{"formula": "CoPtCu", "sg": "P3m1, trigonal", "case": "-1.6% isotropic strain within the (0001) plane", "xc": "PBE", "magnetic moment per atom [μB per atom]": 0.62}
{"formula": "GdPd3", "sg": "Pm-3m", "case": "+0.8% biaxial strain in the (110) plane", "xc": "PBEsol", "magnetic moment per atom [μB per atom]": 1.78, "experimental value": "unstrained GdPd3 (cubic AuCu3 type, Pm-3m): saturation moment per atom = 1.75 μB (1.8 K, isothermal magnetisation)"}
{"formula": "CuFeOS", "sg": "P3m1, trigonal", "xc": "PBEsol", "remark": "not the ground state", "magnetic moment per atom [μB per atom]": 1.09}
{"formula": "MnCo", "sg": "P4/mmm", "case": "-2% biaxial strain in the (110) plane", "xc": "PBE", "magnetic moment per atom [μB per atom]": 0.45}
{"formula": "1T-FeCl2", "case": "lattice parameters set to FeBr2 values", "xc": "rev-vdW-DF2", "magnetic moment per atom [μB per atom]": 1.33, "experimental value": "unstrained FeCl2 (R-3m): saturation moment per atom = 1.467 μB (single crystal, in a saturating field, 4.2 K, saturation magnetisation above the metamagnetic transition)"}
{"formula": "CuGaO2", "sg": "P3m1, trigonal", "xc": "LDA", "magnetic moment per atom [μB per atom]": 0.01}
{"formula": "beta-FeB", "sg": "Pnma", "case": "spins ferromagnetic", "xc": "PBE", "magnetic moment per atom [μB per atom]": 0.59, "experimental value": "FeB (FeB type, Pnma): saturation moment per atom = 0.56 μB (bulk magnetic measurements)"}
{"formula": "Cu6CoO4", "sg": "P42/nmc", "xc": "PBE+U", "magnetic moment per atom [μB per atom]": 0.00}
{"formula": "CoPt2Ni", "sg": "Cmmm", "case": "+0.75% biaxial strain in the (100) plane", "xc": "PBEsol", "remark": "not the ground state", "magnetic moment per atom [μB per atom]": 0.00}
{"formula": "inverse Heusler Mn2CoSi", "sg": "F-43m, cubic", "xc": "LDA", "magnetic moment per atom [μB per atom]": 0.74}
{"formula": "Ru4Co", "sg": "R-3m, rhombohedral", "case": "+2.4% isotropic strain within the (0001) plane", "xc": "PBE", "magnetic moment per atom [μB per atom]": 0.34}
{"formula": "Rb4MoS4", "sg": "P-43m, cubic", "xc": "LDA", "magnetic moment per atom [μB per atom]": 0.23}
{"formula": "hcp Co", "xc": "PBE", "magnetic moment per atom [μB per atom]": 1.62, "experimental value": "saturation moment per atom = 1.7 μB (hcp)"}
{"formula": "CoNi3O4", "sg": "Cmmm, orthorhombic", "case": "uniaxial ε_[001] = +3%, ε⊥ = 0", "xc": "HSEsol", "magnetic moment per atom [μB per atom]": 1.12}
{"formula": "MoVS2Se2", "sg": "P-6m2, hexagonal", "case": "-0.75% isotropic strain within the (0001) plane", "xc": "PBE+D3(BJ)", "magnetic moment per atom [μB per atom]": 0.11}
{"formula": "MnSe", "sg": "R-3m, rhombohedral", "case": "lattice parameters set to MnS values", "xc": "PBEsol+U", "magnetic moment per atom [μB per atom]": 0.00}
{"formula": "θ-Fe3C", "case": "uniaxial ε_[001] = +2%, ε⊥ = 0", "xc": "RPBE", "magnetic moment per atom [μB per atom]": 1.47, "experimental value": "unstrained Fe3C (cementite, Pnma): saturation moment per atom = 1.2 μB (291 K, average per Fe atom at 18 C)"}
{"formula": "RuCoAl2", "sg": "P4/mmm, tetragonal", "case": "lattice parameters set to RuRhAl2 values", "xc": "PBEsol", "magnetic moment per atom [μB per atom]": 0.00}
{"formula": "Ru7Co", "sg": "Pmmm, orthorhombic", "case": "+0.8% isotropic strain within the (001) plane", "xc": "PBE", "magnetic moment per atom [μB per atom]": 0.15}
{"formula": "CoFe3", "sg": "C2/m", "xc": "PBE", "magnetic moment per atom [μB per atom]": 0.00, "experimental value": "Fe0.75Co0.25 (alloy, Im-3m): saturation moment per atom = 2.45 μB (magnetization)"}
{"formula": "W6Ni16Si7", "sg": "Fm-3m, cubic", "xc": "PBE", "magnetic moment per atom [μB per atom]": 0.00}
{"formula": "MnNiAg2", "sg": "P4/mmm, tetragonal", "xc": "r2SCAN+rVV10", "magnetic moment per atom [μB per atom]": 1.14}
{"formula": "Sr3ScMnO6", "sg": "C2/c, monoclinic", "xc": "r2SCAN", "magnetic moment per atom [μB per atom]": 0.36}
{"formula": "tetragonal BiFeO3", "xc": "LAK", "remark": "not the ground state", "magnetic moment per atom [μB per atom]": 1.00, "experimental value": "BiFeO3 (perovskite): saturation moment per atom = 0.01 μB (in a saturating field, 5 K, weak ferromagnetism of canted antiferromagnet, epitaxial film, SQUID magnetometry)"}